{"compound": "stannite Cu2HgGeS4", "system": "+2.25% (001) biaxial strain", "method": "DFT (LDA)", "remark": "without LO-TO splitting", "highest zone-center phonon frequency [cm⁻¹]": 370}
{"compound": "CaZnTe2", "space_group": "R-3m", "method": "DFT-PBEsol", "remark": "without LO-TO splitting", "highest zone-center phonon frequency [cm⁻¹]": 193}
{"compound": "In2GaAlO6", "space_group": "Cm", "method": "MACE-MPA-0 (machine-learned potential)", "remark": "without LO-TO splitting", "highest zone-center phonon frequency [cm⁻¹]": 723}
{"compound": "CdGeAs4O2", "space_group": "P-6m2", "method": "MACE-MPA-0 (machine-learned potential)", "remark": "doubtful: it relaxed to a cell whose proportions differ from the given one's by over 8%; without LO-TO splitting", "highest zone-center phonon frequency [cm⁻¹]": 554}
{"compound": "zinc blende InP", "measured": "highest zone-centre phonon 308.2 cm⁻¹ (zincblende, 4.2 K, quoted from earlier work)", "method": "DFT-PBE", "remark": "without LO-TO splitting", "highest zone-center phonon frequency [cm⁻¹]": 283}
{"compound": "tetragonal NbTlAlAs2", "space_group": "P-4m2, no. 115", "method": "PET-OMat-S (machine-learned potential)", "remark": "without LO-TO splitting", "highest zone-center phonon frequency [cm⁻¹]": 313}
{"compound": "pyrite-type PdSb2", "method": "MACE-MPA-0 (machine-learned potential)", "remark": "without LO-TO splitting", "highest zone-center phonon frequency [cm⁻¹]": 177}
{"compound": "hexagonal Au2In", "space_group": "P63/mmc, no. 194", "method": "DFT-PBEsol", "remark": "without LO-TO splitting", "highest zone-center phonon frequency [cm⁻¹]": 152}
{"compound": "monoclinic BiGa3N4", "space_group": "Pm, no. 6", "method": "GFN1-xTB (tight binding)", "remark": "without LO-TO splitting", "highest zone-center phonon frequency [cm⁻¹]": 533}
{"compound": "tetragonal YAlN2", "space_group": "P-4m2, no. 115", "method": "DFT-PBE", "remark": "without LO-TO splitting", "highest zone-center phonon frequency [cm⁻¹]": 598}
{"compound": "wurtzite AlAs", "space_group": "P63mc, no. 186", "system": "-3% (10-10) biaxial strain", "measured": "unstrained AlAs (zinc blende, F-43m): highest zone-centre phonon 363 cm⁻¹ (Raman)", "method": "SevenNet-l3i5+D3(BJ) (machine-learned potential)", "remark": "without LO-TO splitting", "highest zone-center phonon frequency [cm⁻¹]": 379}
{"compound": "AlB2-type TiB2", "space_group": "P6/mmm", "system": "+2.25% shear strain between [0001] and [1-100]", "method": "SevenNet-0 (machine-learned potential)", "remark": "without LO-TO splitting", "highest zone-center phonon frequency [cm⁻¹]": 791}
{"compound": "tetragonal Bi2PbSnO6", "space_group": "P4/mmm, no. 123", "method": "SevenNet-l3i5 (machine-learned potential)", "remark": "without LO-TO splitting", "highest zone-center phonon frequency [cm⁻¹]": 610}
{"compound": "Cs2AgBiCl6 double perovskite", "space_group": "Fm-3m", "measured": "highest zone-centre phonon 280 cm⁻¹ (single crystal, Raman spectroscopy at 532 nm)", "method": "optB88-vdW", "remark": "without LO-TO splitting", "highest zone-center phonon frequency [cm⁻¹]": 269}
{"compound": "tetragonal ordered CdS0.5Te0.5", "space_group": "P-4m2, no. 115", "system": "+0.5% (110) biaxial strain", "method": "DFT-PBE", "remark": "without LO-TO splitting", "highest zone-center phonon frequency [cm⁻¹]": 218}
{"compound": "cubic Ni2AuSn", "space_group": "Fm-3m, no. 225", "method": "MACE-MPA-0 (machine-learned potential)", "remark": "without LO-TO splitting", "highest zone-center phonon frequency [cm⁻¹]": 162}